{"formula": "cubic Pd₂P", "sg": "Fm3̄m, cubic", "case": "same cell size and shape as Cu₂P", "xc": "DFT (r2SCAN)", "minimum optical phonon frequency ω_min at the Γ point (imaginary modes negative) [cm-1]": 214.9, "electron-phonon coupling parameter": 0.637, "average distance an electron travels between collisions at 300 K [nm]": 7.174}
{"formula": "hexagonal CaSiTeO₆", "sg": "P6̄c2, hexagonal", "case": "+3% [0001] uniaxial strain", "xc": "DFT (PBEsol)", "minimum optical phonon frequency ω_min at the Γ point (imaginary modes negative) [cm-1]": 56.34, "relative permittivity εr (electronic contribution, averaged over directions)": 3.449, "long-wavelength refractive index n∞ averaged over polarisation directions": 1.857, "double refraction (ne − no)": -0.171}
{"formula": "tungstenite (tungsten disulfide)", "sg": "P6₃/mmc, hexagonal", "case": "+1.5% [112̄0] uniaxial strain", "xc": "r2SCAN+D3(BJ)", "minimum optical phonon frequency ω_min at the Γ point (imaginary modes negative) [cm-1]": 25.46, "orientation-averaged phonon thermal conductivity at 300 K [W/(m·K)]": 129.2, "basal-plane (⊥ c) lattice thermal conductivity at T = 300 K [W/(m·K)]": 192.1, "phonon thermal conductivity along the c-axis at 300 K [W/(m·K)]": 3.426, "directionally averaged lattice thermal conductivity at 300 K without isotope scattering [W/(m·K)]": 177.8, "experiment": "unstrained WS2 (P63/mmc): thermal conductivity 53 W/(m K) (bilayer), thermal conductivity 124 W/(m K) (in the basal plane, 295 K), thermal conductivity 1.7 W/(m K) (along c, 295 K)"}
{"formula": "orthorhombic LaLuCo₂Si₂", "sg": "Imma, orthorhombic", "case": "+2.4% [100] uniaxial strain", "xc": "PET-OMat-S (machine-learned potential)", "remark": "doubtful: it relaxed to a cell whose proportions differ from the given one's by over 8%", "minimum optical phonon frequency ω_min at the Γ point (imaginary modes negative) [cm-1]": 82.66}
{"formula": "BeCdSi2As4", "sg": "I-4", "case": "-1.5% uniaxial strain along [001]", "xc": "DFT (PBEsol)", "minimum optical phonon frequency ω_min at the Γ point (imaginary modes negative) [cm-1]": 69.81}
{"formula": "CrB-type YGe", "case": "applied [010]–[100] shear of +2.4%", "xc": "DFT-LDA", "minimum optical phonon frequency ω_min at the Γ point (imaginary modes negative) [cm-1]": 109.1}
{"formula": "Ba3Lu4O9", "sg": "R32", "xc": "DFT (PBEsol)", "minimum optical phonon frequency ω_min at the Γ point (imaginary modes negative) [cm-1]": 17.49, "relative permittivity εr (electronic contribution, averaged over directions)": 4.420, "long-wavelength refractive index n∞ averaged over polarisation directions": 2.102, "double refraction (ne − no)": 0.048}
{"formula": "AlB2-type yttrium disilicide", "case": "+3.6% strain along the [11̄00] axis, no transverse cell relaxation", "xc": "DFT (r2SCAN)", "minimum optical phonon frequency ω_min at the Γ point (imaginary modes negative) [cm-1]": 141.7}
{"formula": "zinc metagermanate ilmenite", "case": "biaxially strained by +1.2% in the (0001) plane", "xc": "DFT (r2SCAN)", "minimum optical phonon frequency ω_min at the Γ point (imaginary modes negative) [cm-1]": 128.7, "relative permittivity εr (electronic contribution, averaged over directions)": 4.071, "long-wavelength refractive index n∞ averaged over polarisation directions": 2.018, "double refraction (ne − no)": -0.061}
{"formula": "trigonal MnHfN₂", "sg": "P3m1, trigonal", "case": "same cell size and shape as ZnHfN₂", "xc": "hybrid DFT (HSE06)", "minimum optical phonon frequency ω_min at the Γ point (imaginary modes negative) [cm-1]": 111.0}
{"formula": "tetragonal ZrMoN", "sg": "P4/nmm, tetragonal", "xc": "hybrid DFT (HSE06)", "minimum optical phonon frequency ω_min at the Γ point (imaginary modes negative) [cm-1]": 142.0}
{"formula": "tetragonal LaY₂TiO", "sg": "P4/mmm, tetragonal", "xc": "DFT (PBEsol)", "minimum optical phonon frequency ω_min at the Γ point (imaginary modes negative) [cm-1]": 100.4}
{"formula": "Cd3Zn2STe4", "sg": "Cm", "case": "-2.4% biaxial strain in the (010) plane", "xc": "DFT (PBEsol)", "minimum optical phonon frequency ω_min at the Γ point (imaginary modes negative) [cm-1]": 29.55}
{"formula": "trigonal SrRu₂O₆", "sg": "P3̄1m, trigonal", "case": "applied [11̄00]–[0001] shear of +0.75%", "xc": "PET-OMAD-S (machine-learned potential)", "minimum optical phonon frequency ω_min at the Γ point (imaginary modes negative) [cm-1]": 124.8}
{"formula": "chalcopyrite CuBS₂", "case": "+1% strain along the [110] axis, no transverse cell relaxation", "xc": "DFT (PBEsol)", "minimum optical phonon frequency ω_min at the Γ point (imaginary modes negative) [cm-1]": 101.2, "relative permittivity εr (electronic contribution, averaged over directions)": 8.642, "long-wavelength refractive index n∞ averaged over polarisation directions": 2.940}
{"formula": "MoVTe4", "sg": "P-6m2", "xc": "r2SCAN+rVV10", "minimum optical phonon frequency ω_min at the Γ point (imaginary modes negative) [cm-1]": 22.62}
{"formula": "Ag2CuAl9", "sg": "P-3m1", "xc": "DFT (PBEsol)", "minimum optical phonon frequency ω_min at the Γ point (imaginary modes negative) [cm-1]": 47.89, "phonon-induced electrical resistivity parallel to the basal plane at 300 K [μΩ cm]": 8.717, "c-axis ρe-ph at 300 K [μΩ cm]": 8.809, "electron-phonon coupling parameter": 0.621, "average distance an electron travels between collisions at 300 K [nm]": 8.367}
{"formula": "AlB2-type zirconium diboride", "sg": "P6/mmm, hexagonal", "case": "applied [0001]–[11̄00] shear of +4.5%", "xc": "hybrid DFT (HSE06)", "minimum optical phonon frequency ω_min at the Γ point (imaginary modes negative) [cm-1]": 429.6}
{"formula": "cubic Cs₂AgIrCl₆", "sg": "Fm3̄m, cubic", "xc": "DFT (r2SCAN)", "minimum optical phonon frequency ω_min at the Γ point (imaginary modes negative) [cm-1]": 54.55, "orientation-averaged phonon thermal conductivity at 300 K [W/(m·K)]": 0.751, "directionally averaged lattice thermal conductivity at 300 K without isotope scattering [W/(m·K)]": 0.768}
{"formula": "CsAlSe2", "sg": "Ama2", "xc": "DFT (r2SCAN)", "minimum optical phonon frequency ω_min at the Γ point (imaginary modes negative) [cm-1]": 21.27, "relative permittivity εr (electronic contribution, averaged over directions)": 3.316, "long-wavelength refractive index n∞ averaged over polarisation directions": 1.821}
{"formula": "cubic Hf₄GeSn₃", "sg": "P4̄3m, cubic", "xc": "DFT (r2SCAN)", "minimum optical phonon frequency ω_min at the Γ point (imaginary modes negative) [cm-1]": 16.34}
{"formula": "Pd4Au4Ge", "sg": "I4/mmm", "xc": "DFT (r2SCAN)", "minimum optical phonon frequency ω_min at the Γ point (imaginary modes negative) [cm-1]": 66.10}
{"formula": "tetragonal ScMgPd₆", "sg": "P4/mmm, tetragonal", "xc": "DFT (PBEsol)", "minimum optical phonon frequency ω_min at the Γ point (imaginary modes negative) [cm-1]": 97.63, "phonon-induced electrical resistivity parallel to the basal plane at 300 K [μΩ cm]": 13.97, "c-axis ρe-ph at 300 K [μΩ cm]": 15.80, "electron-phonon coupling parameter": 0.293, "average distance an electron travels between collisions at 300 K [nm]": 8.870}
{"formula": "orthorhombic Sn₂AlNbO₆", "sg": "Pmm2, orthorhombic", "xc": "DFT (PBEsol)", "remark": "doubtful: it relaxed to a cell whose proportions differ from the given one's by over 8%", "minimum optical phonon frequency ω_min at the Γ point (imaginary modes negative) [cm-1]": -109.3, "relative permittivity εr (electronic contribution, averaged over directions)": 7.090, "long-wavelength refractive index n∞ averaged over polarisation directions": 2.663}
{"formula": "trigonal TaZrC", "sg": "P3m1, trigonal", "xc": "DFT (PBEsol)", "minimum optical phonon frequency ω_min at the Γ point (imaginary modes negative) [cm-1]": 137.2}
{"formula": "alpha-Sn", "sg": "Fd-3m", "case": "+3% biaxial strain in the (001) plane", "xc": "DFT (PBEsol)", "minimum optical phonon frequency ω_min at the Γ point (imaginary modes negative) [cm-1]": 174.1, "orientation-averaged phonon thermal conductivity at 300 K [W/(m·K)]": 16.78, "basal-plane (⊥ c) lattice thermal conductivity at T = 300 K [W/(m·K)]": 17.82, "phonon thermal conductivity along the c-axis at 300 K [W/(m·K)]": 14.69, "directionally averaged lattice thermal conductivity at 300 K without isotope scattering [W/(m·K)]": 17.55, "experiment": "unstrained Sn (I41/amd): thermal conductivity 62.2 W/(m K) (solid metal); unstrained Sn (β (white tin), I41/amd): thermal conductivity 0.759 W/(cm K), or 75.9 W/(m K) (single crystal, in the basal plane, 273.2 K), thermal conductivity 0.527 W/(cm K) (single crystal, along c, 273.2 K)"}
{"formula": "rhombohedral NaLuAs₂O₆", "sg": "R3, rhombohedral", "xc": "SevenNet-l3i5 (machine-learned potential)", "minimum optical phonon frequency ω_min at the Γ point (imaginary modes negative) [cm-1]": -36.26}
{"formula": "PtRu3", "sg": "Pm-3m", "xc": "hybrid DFT (HSE06)", "minimum optical phonon frequency ω_min at the Γ point (imaginary modes negative) [cm-1]": 138.7}
{"formula": "NbNiSn", "sg": "F-43m", "case": "at 3 GPa", "xc": "DFT-LDA", "minimum optical phonon frequency ω_min at the Γ point (imaginary modes negative) [cm-1]": 206.3}
{"formula": "tetragonal Co₂HfSi₂", "sg": "I4/mmm, tetragonal", "case": "biaxially strained by +1% in the (110) plane", "xc": "HISS", "minimum optical phonon frequency ω_min at the Γ point (imaginary modes negative) [cm-1]": 136.4}
{"formula": "tetragonal antimony telluride", "sg": "I4₁md, tetragonal", "xc": "DFT-LDA", "minimum optical phonon frequency ω_min at the Γ point (imaginary modes negative) [cm-1]": -50.26}
{"formula": "monoclinic KCdClBr₂", "sg": "P2₁/m, monoclinic", "xc": "MACE-MPA-0 (machine-learned potential)", "remark": "doubtful: it relaxed to a cell whose proportions differ from the given one's by over 8%", "minimum optical phonon frequency ω_min at the Γ point (imaginary modes negative) [cm-1]": 34.65}